Calculated properties

DFT (LDA) run on hexagonal CoFe (space group #187), uniaxially strained by -1% along [0001] (remark: doubtful) finished: volume = 10 Å³/atom [lab value: unstrained CoFe (Pm-3m): volume 11.66 Å³/atom (diffraction)]
MACE-MPA-0 (machine-learned potential) run on monoclinic ScNbNi2 (space group #6) finished: bulk modulus = 133 GPa